Simulation summary

Ni3GeO6 [R-3, No. 148] | r2SCAN+U | shear modulus G 107 GPa | modulus of elasticity 275 GPa
Ba15O14 [P-3m1, No. 164] | optB86b-vdW | calculated VBM–CBM gap 0.00 eV
(102)-oriented Mg2HgCdS4 surface [I-42m, No. 121] | r2SCAN meta-GGA | surface energy σ 0.51 J m-2
(101)-oriented Pd2S surface [P42/nnm, No. 134] | r2SCAN meta-GGA | electron work function 5.38 eV
RhPS [P213, No. 198] | r2SCAN+rVV10 | magnetization M 0.00 μ_B/atom
ZrSnO4 [Pmmm] | r2SCAN, Reuss's bound at 300 K | r2SCAN Reuss-averaged bulk modulus at 300 K 198.9 GPa
Sr4PtBi2 [I-42d, No. 122], temperature: 900, bands: hse06, carriers: electrons, doping: 19 | strained cells' stresses (r2SCAN+rVV10) | input longitudinal modulus for the AMSET calculation 57 GPa
SrV4O9 [P4/n, No. 85], temperature: 300 | Boltzmann equation in the hybrid HSE06 | HSE06 mean relative line width of the phonon modes at 300 K from the Peierls-Boltzmann equation 1.39 % | relative coherence contribution to the lattice thermal conductivity at 300 K (BTE, HSE06) 6.25 %
Sn4Sb2Te [R-3m] | optB86b-vdW | calculated VBM–CBM gap 0.00 eV
Ti2FeRu [Fm-3m], spin-orbit: if heavy | r2SCAN meta-GGA | r2SCAN resistivity of a square wire of width 8 nm at 300 K, including any spin-orbit correction 30.2 micro-ohm cm
β-SeO2 [Pmc21] | HSE06+D3 | V/N 14.1 A^3/atom; vs measured: SeO2 (P42/mbc): volume = 14.75 Å³/atom (286 K, diffraction)
TlNi2O4 [Fd-3m, No. 227] | r2SCAN meta-GGA | enthalpy of formation -0.99 eV per atom
(011)-oriented Ta10Ga5GeC2 surface [Amm2, No. 38] | r2SCAN meta-GGA | surface energy σ 2.34 J m-2
VMn2Co3Ge2Si [Amm2, No. 38] | DFT (PBEsol) | electron-phonon resistivity at 300 K along the direction of highest conductivity 81.15 micro-ohm cm | average current spin polarisation with electron–phonon scattering alone 13 % | abs(mean current spin polarization), e–ph scattering only 13 % | max. current spin polarization P_max over all directions (e–ph scattering only) 63 %
GaGe2 [I41/amd] | r2SCAN meta-GGA | V/N 23.1 A^3/atom
SnGeSeS [P21/m] | r2SCAN's bands fitted to HSE06's (with spin-orbit coupling) | band gap used in the calculation (HSE06 with spin-orbit coupling) 1.24 eV
Mg11NiO12 [P4/mmm, No. 123] | harmonic phonons (r2SCAN+U, with PBEsol+U's Born charges) | lowest optical phonon frequency at Γ from r2SCAN+U (negative if imaginary) 79 cm-1 | r2SCAN+U maximum zone-center phonon frequency without the nonanalytic correction 707 cm-1 | r2SCAN+U frequency of the lowest cell-doubling zone-boundary phonon (imaginary modes listed as negative) 40 cm-1 | frequency of the most unstable phonon mode from r²SCAN+U (negative, or 0 if all modes are stable) 0 cm-1 | maximum phonon frequency ω_max calculated with r²SCAN+U 716 cm-1 | average phonon frequency (r2SCAN+U) 395 cm-1
LaCu3Mo6As2S6 [R-3, No. 148] | r2SCAN meta-GGA | density ρ 6.75 g/cm³ | formation energy with respect to competing phases 201 meV atom⁻¹ | atomisation energy per atom 4.67 eV per atom
ScAlTeO6 [P42nm, No. 102] | HSE06 hybrid DFT | calculated VBM–CBM gap 4.28 eV
BaLa4Si3O13 [P-3] | r2SCAN meta-GGA | enthalpy of formation -3.54 eV per atom
Pb2ZrTiO6 [R3m, No. 160] | a fit to the RPA's screening (on r2SCAN's bands) | inverse range of the dielectric screening 1.39 Å⁻¹
K3Bi3Ti4V2O18 [P2, No. 3] | r2SCAN meta-GGA | B0 67 GPa
ZnIn3N4 [P-43m] | r2SCAN meta-GGA | enthalpy of formation 0.10 eV per atom
NOF [Pnma], (111) surface | r2SCAN+rVV10 | surface energy σ 0.16 J m-2
cubic SrVO3 [Pm-3m] | DFT (PBEsol) | density ρ 5.60 g/cm³ | formation energy with respect to competing phases -47 meV atom⁻¹ | D(EF) 0.31 per eV per atom
rhombohedral Lu6MoO12 [R-3] | r2SCAN meta-GGA | calculated VBM–CBM gap 2.21 eV
MgNiP2O7 [C2, No. 5] | r2SCAN+U | density ρ 3.60 g/cm³ | formation energy with respect to competing phases 21 meV atom⁻¹
La3CCl3 [I4132] | r2SCAN meta-GGA | density ρ 4.83 g/cm³ | formation energy with respect to competing phases 5 meV atom⁻¹ | atomisation energy per atom 5.14 eV per atom | D(EF) 0.31 per eV per atom
Y4ZrRh2N [C2/c], (110) surface | DFT (PBEsol) | surface energy σ 1.35 J m-2
NiZnAl4 [R-3m, No. 166] | DFT (PBEsol) | density ρ 4.02 g/cm³ | formation energy with respect to competing phases 66 meV atom⁻¹ | D(EF) 0.32 per eV per atom
BiMg2O4 [Fd-3m, No. 227] | r2SCAN meta-GGA | calculated VBM–CBM gap 0.00 eV
CoNi3Be4 [Im-3m, No. 229] | r2SCAN meta-GGA | enthalpy of formation -0.43 eV per atom